Simulation summary

Within PBEsol, Mn₄Nb₂O₉ (P-3c1) is found to have a static dielectric constant ε_0 of 25. In the lab, it shows a static permittivity of 16 (ordered corundum-type, ceramic, at microwave frequencies).

Within r2SCAN, NbSe₃ (P2₁/m) is found to have a volume per atom of 23 Å3/atom. Experimentally, it has a volume of 21.24 Å³/atom (diffraction).

zinc-blende CdTe (F-43m) (on the r2SCAN+rVV10 structure) was studied in B3LYP, where its calculated minimum direct band gap equals 1.75 eV. Experiment gives CdTe (F-43m) a band gap of 1.5 eV (sphalerite, at Γ).

Ag₂GeS₃ (Cmc2₁) (on the r2SCAN structure) was studied in B3LYP, where its calculated minimum direct band gap equals 2.04 eV. Experimentally, Ag2GeS3 (Cmc21) has a smallest direct gap of 2.13 eV (powder, UV-vis diffuse reflectance).